Computed values

We ran MACE-MPA-0 (machine-learned potential) on Na2TiO3 (space group Immm, No. 71) and found that its bulk modulus B0 is 113 GPa.
When zinc-blende TiC (space group F-43m, No. 216) is calculated with optB88-vdW, the bulk modulus B0 is 167 GPa. When TiC (Fm-3m) is measured, the bulk modulus is 240 GPa.
We ran PET-MAD-S 1.6 (machine-learned potential) on WMoO6 (space group P2_1, No. 4) and found that its bulk modulus B0 is 69 GPa.
We ran PBE on BAlNP (space group Pmc2_1, No. 26) and found that its bulk modulus B0 is 158 GPa.